DFT results

GGA-PBEsol run on Mn2PtNi3 (P4/mmm, no. 123) finished: formation energy = -0.01 eV per atom
PET-MAD-S 1.6 (machine-learned potential) run on TiMgGa (P63/mmc) finished: formation energy = -0.19 eV per atom
optB88-vdW run on PdTe2 (P-3m1, no. 164) finished: volume = 26.5 Å³ per atom [measured: volume 23.90 Å³/atom (113 K, diffraction)]
GGA-PBEsol run on MnFeIr4Co2 (Pmmm), 2 + 2 superlattice (remark: not the ground state; doubtful) finished: net magnetic moment = 0.59 μB per atom
r2SCAN meta-GGA run on CrV2C (Cmcm, no. 63) finished: calculated band gap = 0.00 eV
HSE06 hybrid DFT run on CoSe, sheet, two layers, parallel, Se over Se finished: density of states within about 0.2 eV of the Fermi level = 0.539 states/eV per atom
PET-MAD-S 1.6 (machine-learned potential) run on Pd6SnPb (Fm-3m), 1 + 1 superlattice finished: formation energy = -0.40 eV per atom
PBEsol+DMFT run on NiPtAu2Ag4 (Pc), 2 + 2 superlattice finished: largest lasting moment of a d shell in the paramagnet = 0.595 μB, largest instantaneous moment of a d shell = 1.045 μB, mass enhancement of the quasiparticles = 1.983
GGA-PBEsol run on Ba2Pt2InSnGe4 (P4mm), 2 + 2 superlattice finished: volume = 22.9 Å³ per atom
PBEsol+DMFT run on B11 TiAg (P4/nmm) finished: largest lasting moment of a d shell in the paramagnet = 0.094 μB, largest instantaneous moment of a d shell = 1.674 μB, mass enhancement of the quasiparticles = 1.134
DFT-LDA run on SnPbTe2 (P-3m1, no. 164), superlattice with a 1 + 1 repeat finished: volume = 31.6 Å³ per atom
MACE-MPA-0 (machine-learned potential) run on Sc2AgMg (Cmcm) finished: formation energy = -0.14 eV per atom
r2SCAN meta-GGA run on Ti2MoCo (P4/mmm, no. 123) (remark: doubtful: it includes the strain energy of another functional's geometry) finished: formation energy = -0.22 eV per atom
GAM run on Hf3Zr3GeBi2 (P-6, no. 174), superlattice with a 1 + 1 repeat (remark: doubtful: it relaxed to a cell whose proportions differ from the given one's by over 8%) finished: formation energy = -0.18 eV per atom
GGA-PBEsol run on Pd2AgAl (P4/mmm, no. 123) finished: density of states within about 0.4 eV of the Fermi level = 0.290 states/eV per atom
HISS run on BaCo3Pb2 (P6/mmm, no. 191) (remark: doubtful: the cell isn't fully relaxed) finished: net magnetic moment = 1.09 μB per atom
GGA-PBEsol run on FePtMn2Ni4 (Amm2) finished: density of states within about 0.4 eV of the Fermi level = 1.175 states/eV per atom, spin polarisation near the Fermi level = -3.71 %, largest spin moment on one atom = 3.135 μB
HISS run on HfZr2AlN (Cmcm, no. 63) finished: calculated band gap = 0.00 eV
r2SCAN meta-GGA run on KYbSe2 (P63/mmc) finished: volume = 28.0 Å³ per atom [measured: KYbSe2 (R-3m): volume 27.68 Å³/atom (293 K, diffraction)]
PET-MAD-S 1.6 (machine-learned potential) run on AlB2-type VB2 finished: volume = 7.7 Å³ per atom [measured: volume 7.93 Å³/atom (295 K, diffraction)]
r2SCAN meta-GGA run on Cs2Pb2AsP (R3m, no. 160), superlattice with a 2 + 2 repeat finished: mean electron effective mass = 0.41 electron masses
rev-vdW-DF2 run on Sc2Se3, two-dimensional crystal, 2L, parallel orientation, Se eclipsing Se finished: binding energy of the two layers = 0.204 J/m²
r2SCAN meta-GGA run on Mo2Pd3Au3 (Pmmm, no. 47), superlattice with a 1 + 1 repeat finished: volume = 15.9 Å³ per atom
PET-OMat-S (machine-learned potential) run on Fe4InGa (P-3m1, no. 164), superlattice with a 1 + 1 repeat finished: bulk modulus = 127 GPa